{"formula": "Ni1 O6 Sr1 Te1", "sg": "P312", "xc": "WC", "theoretical energy gap [eV]": 1.2}
{"formula": "Al1 B2", "sg": "P6/mmm", "measured": "highest zone-centre phonon = 980 cm⁻¹ (hexagonal Al1 B2-type, Raman scattering)", "xc": "DFT (r2SCAN)", "remark": "without LO-TO splitting", "ω_max(Γ) [1/cm]": 1003}
{"formula": "MgZnSe2", "sg": "R3m", "xc": "MGGAC", "theoretical minimum direct band gap [eV]": 3.057}
{"formula": "Hg2 Mg1 S4 Zn1", "sg": "R3m", "xc": "HISS", "effective mass of electrons [m_0]": 0.17}